Crystal  Symmetry  Functional  Result  expt.
NaAlH4  Cmcm  r2SCAN meta-GGA  atomic volume 13.1 Å³ per atom  NaAlH4 (I41/a): volume = 11.92 Å³/atom (diffraction)
SrIr2Ga5  Immm  r2SCAN meta-GGA  imaginary dielectric function ε$_{2}$ (interband only) at 0.5 eV 47; imaginary dielectric function ε$_{2}$ (interband only) at 0.75 eV 43; imaginary dielectric function ε$_{2}$ (interband only) at 1 eV 37; imaginary dielectric function ε$_{2}$ (interband only) at 1.25 eV 24; imaginary dielectric function ε$_{2}$ (interband only) at 1.5 eV 22; imaginary dielectric function ε$_{2}$ (interband only) at 2 eV 17  -
Co$_{3}$CrO$_{8}$  Cc  HSE06 hybrid DFT  theoretical E$_{gap}$ 1.66 eV  -
HfTiMoZn  P4mm  r2SCAN meta-GGA  average Bader charge of Hf 1.09 e; average Bader charge of Ti 1.13 e; average Bader charge of Mo -1.24 e; average Bader charge of Zn -0.98 e  -
Rb3S6Sr2U  C2/m  r²SCAN+rVV10  average QTAIM atomic volume of Rb 28.4 Å³; average QTAIM atomic volume of Sr 19.1 Å³; average QTAIM atomic volume of U 18.6 Å³; average QTAIM atomic volume of S 35.0 Å³  -
K$_{3}$Sr(BO$_{3}$)$_{2}$  P$\bar{3}$m1  r2SCAN meta-GGA  magnitude of C$_{Q}$(B) 2.64 MHz; position of the highest-frequency peak in the boron NQR spectrum 1.32 MHz; V$_{zz}$ at the O nucleus 2.09 ×10²¹ V/m²; EFG asymmetry parameter η at the O site 0.75; magnitude of C$_{Q}$(O) 1.29 MHz; position of the highest-frequency peak in the oxygen NQR spectrum 0.357 MHz  -
Rb$_{3}$Ca(AsO$_{4}$)$_{2}$  C2/m  r2SCAN meta-GGA  magnitude of C$_{Q}$(As) 21.0 MHz; position of the highest-frequency peak in the arsenic NQR spectrum 10.5 MHz  -
CaMg4Pd2  P42/mnm  r2SCAN meta-GGA  atomic volume 21.0 Å³ per atom  -